DFT results

[PBE] Sc2Ga3BN6 (space group Cm): volume = 11.4 Å³ per atom
[MEAM (force field)] Ni (space group Fm-3m, cubic), P = 4.5 GPa: volume = 10.7 Å³ per atom [expt.: Ni (Fm-3m) at ambient pressure: volume = 10.94 Å³/atom (293 K, diffraction)]
[rVV10] W4Se5Te3 (space group Cm, monoclinic) (remark: doubtful): hole mass (harmonic mean over directions) = 1.095 m_e
[SevenNet-0 (machine-learned potential)] TiS2, 2D slab: lowest optical phonon at the zone centre (negative if imaginary) = 128.1 cm⁻¹
[PET-OMAD-S (machine-learned potential)] In2PAs (space group P3m1): lowest optical phonon at the zone centre (negative if imaginary) = 45.82 cm⁻¹
[PBEsol] trigonal Te (space group P3121, trigonal): volume = 31.7 Å³ per atom [expt.: volume = 33.94 Å³/atom (diffraction)]
[RPBE] PbFCl-type BaHCl: calculated smallest direct gap = 3.837 eV
[r²SCAN+D3(BJ)] CuSe (space group P4/nmm, tetragonal): density = 6.358 g/cm³, mean distance to the nearest neighbour = 2.407 Å, lattice constant a = 3.737 Å, lattice constant c = 5.331 Å, shortest distance from Cu to another atom = 2.407 Å [expt.: CuSe (klockmannite, P63/mmc): density = 6.121 g/cm³]